Computed values

compound	space group	case	experiment	functional	result
D03 Mn<sub>3</sub>Si	-	-2.4% [001] uniaxial strain	unstrained Mn3Si (D0_3, Fm-3m): ordered moment = 1.72 μB (for Mn, 4.2 K, C site)	WC	density of states within about 0.2 eV of the Fermi level 1.063 states/eV per atom; mean Fermi velocity 1.749 10⁵ m/s; spin polarisation near the Fermi level 63.70 %; largest spin moment on one atom 2.058 μB
Li2O	Fm-3m	+1.6% uniaxial strain along [110]	unstrained Li2O (Fm-3m): volume = 8.22 Å³/atom (diffraction)	PBEsol	volume 8.1 Å³ per atom